Simulation summary

Within HSE06, InPS3 in Immm is found to have a calculated smallest direct gap of 2.830 eV and a median energy of the optical transitions of 6.170 eV.
Within MS-PBEl, Pb2Cd3SnS6 in P3m1 is found to have a calculated smallest direct gap of 0.813 eV.
Ga2Al5P4As3 in R3m was studied in MN15, where its calculated smallest direct gap equals 4.052 eV.
magnesium titanium trioxide perovskite in Pnma was studied in r2SCAN, where its calculated smallest direct gap equals 2.883 eV. In experiments on MgTiO3 (R-3), the band gap is 3.7 eV (298 K).
Within PBEsol, tristrontium tungstate in C2/m ((010)-plane biaxial strain: +1%) is found to have a calculated smallest direct gap of 3.131 eV.
Within DSH, K2ScH5 in P4/mmm (lattice parameters set to K2AlH5 values) is found to have a calculated smallest direct gap of 5.111 eV.
Within HSE06@PBE, Li2GeO3 in Cmc21 is found to have a calculated smallest direct gap of 5.599 eV. In experiments on it, the optical gap is 6.0 eV.
BaSrLaTaO6 in Cm (+3% axial strain in the [001] direction) was studied in HSE06, where its calculated smallest direct gap equals 5.285 eV, its energy relative to the unstrained cell equals 7.438 meV/atom and its uniaxial stress, positive in tension equals 5.154 GPa.
Within DSH, Tl2SeCl4Br2 in I4/mmm (+3% biaxial strain in the (001) plane, other dimensions held) is found to have a calculated smallest direct gap of 4.069 eV.
Within mBJ, ZrTiGe2O8 in I-4 ((001)-plane biaxial strain: -1.2%) is found to have a calculated smallest direct gap of 3.836 eV.
AgSbSe in Pnma (+1.6% uniaxial strain along [001], other dimensions held) was studied in B3LYP (remark: doubtful: the run may have ended in a false, metastable or unconverged electronic or spin state), where its calculated smallest direct gap equals 0.268 eV.
Pb4Hg3S6Se in R3m (lattice parameters set to Cd4Hg3S6Se values) was studied in r2SCAN, where its calculated smallest direct gap equals 0.650 eV.
Within HSE06+D3(BJ), C10H10Cl2HgN6O2 in P-1 (at 4.5 GPa) is found to have a calculated smallest direct gap of 3.125 eV and a hole mass (harmonic mean over directions) of 1.351 m_e.
rubidium lead trichloride in R-3 ((11-20)-plane biaxial strain: +0.8%) was studied in HSE06, where its calculated smallest direct gap equals 4.758 eV, its energy relative to the unstrained cell equals 0.139 meV/atom and its mean in-plane stress, positive in tension equals 0.102 GPa.
Within TPSSh, Ge4STe3 in R3m (+1% biaxial strain in the (0001) plane) is found to have a calculated smallest direct gap of 0.627 eV.
HfS3 in P21/m (+1% uniaxial strain along [010], other dimensions held) was studied in GLLB-SC, where its calculated smallest direct gap equals 2.160 eV. In the lab, HfS3 (monoclinic ZrSe3-type, P21/m) shows a smallest direct gap of 2.3 eV (nanostructure, UV-vis-NIR absorption).
Within HSE06, Ag2HfSSe2 in C2/m is found to have a calculated smallest direct gap of 1.664 eV and a median energy of the optical transitions of 5.104 eV.
Within evGW0@r2SCAN, BiMoN3 in Ama2 is found to have a calculated smallest direct gap of 1.827 eV and a median energy of the optical transitions of 4.410 eV.
Cd4SSe2Te in Amm2 (external pressure of 4 GPa) was studied in evGW@r2SCAN, where its calculated smallest direct gap equals 1.355 eV.
Pb2SnS2Te in P-3m1 was studied in HSE06, where its calculated smallest direct gap equals 0.597 eV.
Sn2GeZnS4 in Pm was studied in HSE06, where its calculated smallest direct gap equals 1.274 eV and its hole mass (harmonic mean over directions) equals 0.542 m_e.
Within HSE06+D3(BJ), C2H7N3S2 in P-1 is found to have a calculated smallest direct gap of 2.555 eV.
grumiplucite (HgBi2S4) in C2/m was studied in optB88-vdW, where its calculated smallest direct gap equals 1.222 eV. Measurements on HgBi2S4 (C2/m) find a band gap of 1.41 eV (powder, diffuse reflectance).
Within GAM, CsCuBr2I in I4/mmm (lattice parameters set to CsAgBr2I values) is found to have a calculated smallest direct gap of 0.355 eV.